Computed values

[r2SCAN] MoRu3 [#194], under biaxial strain of +3% in the (0001) plane, other dimensions fixed: average nearest-neighbor distance = 2.702 Å, minimum first-shell coordination distance d_min of Ru = 2.702 Å, distance from Ru to its farthest first-shell neighbor = 2.822 Å
[PBE+U] CuO (cupric oxide) [#131]: mean atomic volume = 11.0 Å^3/atom; vs experiment: CuO (C2/c): volume = 10.11 Å³/atom (diffraction)
[PBE] YLuAl2O6 [R3], on the lattice of LuBiAl2O6: average electron effective mass = 0.40 m0
[MACE-MPA-0 (machine-learned potential)] Ge2Bi3SbTe8, sheet, in-plane εxx = εyy = -3%: energy difference ΔE with respect to the unstrained lattice = 11.90 meV/atom, average in-plane stress (tensile positive) = -2.829 N/m
[r²SCAN+rVV10] Ga2SeS [#187]: mean atomic volume = 23.0 Å^3/atom
[PBE] AuCuV2Se4 [#187], at p = 15 GPa: N(E) within ~0.2 eV of EF = 0.397 states/eV per atom
[PBEsol] RuCoCuAl [#216]: frequency of the lowest Γ-point optical mode (negative values denote imaginary frequencies) = 177.6 cm^-1
[r2SCAN] InGa3N3Sb [P3m1], -0.8% biaxial strain in the (0001) plane: calculated E_gap = 0.00 eV
[PBEsol] cubic SrTiO3 [Pm-3m], +1.2% uniaxial strain along [111]: calculated direct gap Eg,dir = 2.115 eV; vs experiment: unstrained SrTiO3 (Pm-3m): smallest direct gap = 3.85 eV (spectroscopic ellipsometry at room temperature)
[PBEsol] VMoN2 [#164], -1.5% isotropic strain within the (0001) plane: mean atomic volume = 8.9 Å^3/atom
[LDA] TaNbMo2Ni12 [#25], -1.5% isotropic strain within the (001) plane: calculated E_gap = 0.00 eV
[PBE] MgCd2ZnS4 [#47], at p = 9 GPa: mean atomic volume = 17.4 Å^3/atom
[PBEsol] Na6ZnGa2 [#12]: E_f = 0.01 eV per atom
[PBEsol] BaCuHfO4 [#107]: mean atomic volume = 13.1 Å^3/atom
[MACE-MPA-0 (machine-learned potential)] CsSnI2Br perovskite [P4/mmm]: mean atomic volume = 46.7 Å^3/atom
[r2SCAN] LiAl2 [#225]: mean atomic volume = 17.6 Å^3/atom
[PBE+D3(BJ)] demicheleite-(Br) (bismuth sulfobromide), +1% isotropic strain within the (010) plane: lattice parameter a = 8.236 Å, length of lattice vector b = 4.032 Å, lattice parameter c = 9.806 Å, density = 6.546 g/cm^3, average nearest-neighbor distance = 2.767 Å, minimum first-shell coordination distance d_min of Bi = 2.630 Å; vs experiment: BiSBr (Pnma): a = 8.02, b = 4.01, c = 9.7 Å (diffraction, on the paper's own axes); unstrained BiSBr (Pnma): density = 6.83 g/cm³ (298 K, X-ray)
[PBE] Ho2FeSi3 [P63/mmc]: E_f = -0.68 eV per atom
[PBEsol] Ce3ZrO8 [#12] (remark: doubtful): average electron effective mass = 7.22 m0
[PBE] B2PN, sheet, uniaxial Δa/a0 = -0.8%, with a the shortest lattice vector: electron affinity (EA) = 3.15 eV
[RPBE] lonsdaleite (carbon), -3% isotropic strain within the (10-10) plane: mean atomic volume = 5.4 Å^3/atom; vs experiment: unstrained C (P63/mmc): volume = 5.66 Å³/atom (diffraction)
[PBE] rhombohedral Sb [R-3m]: lattice parameter a = 4.379 Å, lattice parameter c = 11.48 Å, density = 6.365 g/cm^3, average nearest-neighbor distance = 2.954 Å, shortest distance between antimony and a neighbouring atom = 2.954 Å; vs experiment: a = 4.307, c = 11.273 Å (A7, 299 K), density = 6.69 g/cm³ (hexagonal, 293 K)
[PBE] cubic perovskite lanthanum scandate [#221]: mean atomic volume = 13.5 Å^3/atom; vs experiment: LaScO3 (Pnma): volume = 13.31 Å³/atom (diffraction)
[r²SCAN+D3(BJ)] MoSeTe [#187]: direction-averaged hole mass mh (harmonic mean) = 0.981 m0